Task: estimate the DFT (r2SCAN) result for Mn3Pd4In in I4/mmm (at 8 GPa) (remark: not the ground state; doubtful: it relaxed to a cell whose proportions differ from the given one's by over 8%).
Answer: N(E) within ~0.2 eV of EF 0.323 states/eV per atom, spin polarization near EF -7.86 % and maximum atom-resolved spin moment 4.153 μB

Task: estimate the mTASK result for Mg3Se2S in Pm, #6.
Answer: calculated Eg 5.95 eV

Q: What does DFT (r2SCAN) give for Cu4ZnCdSi2S4Se4 in P1 (+0.5% uniaxial strain along [010])?
A: The harmonic average of the effective mass of holes over crystal directions is 0.481 m₀, the strain energy Es is 0.105 meV/atom and the uniaxial normal stress (compression negative) is 0.427 GPa.

Q: What does r2SCAN+D3(BJ) give for VPt2S4Te2 in C2/m, #12 (remark: doubtful)?
A: The spin polarization near EF is 57.81 %.

Task: estimate the DFT (r2SCAN) result for Sc5C3N in P63mc, #186 (remark: doubtful: the gap is so narrow that the bands may be inverted).
Answer: harmonic average of the effective mass of holes over crystal directions 1.304 m₀

Task: estimate the r2SCAN+rVV10 result for TcOF4 in C2/c, #15.
Answer: bulk elastic modulus 21 GPa

Q: What does HSE06+D3 give for 1T-HfS2 (+1% [0001] uniaxial strain)?
A: The calculated lowest direct bandgap is 2.877 eV, the harmonic average of the effective mass of holes over crystal directions is 0.363 m₀, the strain energy Es is 0.028 meV/atom and the uniaxial normal stress (compression negative) is 0.219 GPa.

Task: estimate the DFT (r2SCAN) result for the La-Cu-Al compound LaCuAl in P-6m2, #187 (keeping the LaPdAl lattice).
Answer: N(E) within ~0.2 eV of EF 1.038 states/eV per atom and avg. Fermi velocity vF 3.135 10⁵ m/s

Q: What does DFT (PBEsol) give for LiLa2RuO6 (lithium lanthanum ruthenium oxide) in C2/m, #12 (-1.2% (001) biaxial strain) (remark: doubtful: the gap is so narrow that the bands may be crossed or inverted)?
A: The calculated Eg is 0.10 eV.

Task: estimate the rev-vdW-DF2 result for NbAs (niobium arsenide) in I41md, #109.
Answer: stiffness matrix element C44 84.20 GPa, Voigt-Reuss-Hill Poisson ratio ν_VRH 0.270, polycrystalline longitudinal sound velocity 5.971 km s⁻¹, shear sound speed (polycrystalline) 3.352 km s⁻¹ and Debye temperature from elastic constants 424.6 K
Experimentally, NbAs (I41md) has a Debye temperature of 450 K (Weyl semimetal phase, single crystal, calorimetric, thermal relaxation calorimetry).

Q: What does hybrid DFT (HSE06) give for CsMg3ZnBiAs2 in Pmm2, #25 (remark: doubtful)?
A: The me* is 0.33 m₀.

Q: What does rev-vdW-DF2 give for Sn3S5Te in P31m, #157?
A: The formation enthalpy is -0.42 eV atom⁻¹.

Q: What does vdW-DF2 give for the La-Co-In-Ga compound La2Co4InGa3 in P-4m2, #115 (+1% [001] uniaxial strain)?
A: The N(E) within ~0.2 eV of EF is 0.662 states/eV per atom.

Q: What does DFT (r2SCAN) give for Hf3ZrBi2P2 (hafnium zirconium bismuth phosphide) in P3m1, #156?
A: The cell volume per atom is 21.4 A^3/atom.

Task: estimate the DFT (r2SCAN) result for BaCuMnSe3 (barium copper manganese selenide) in P21/m, #11 (remark: doubtful: it includes the strain energy of another functional's geometry).
Answer: formation enthalpy -1.11 eV atom⁻¹

Q: What does rev-vdW-DF2 give for WS2 (tungsten sulfide) in P-6m2, #187?
A: The calculated Eg is 1.04 eV.
When WS2 (P-6m2) is measured, the optical gap is 1.98 eV (film, 1 layer, 300 K, photoluminescence).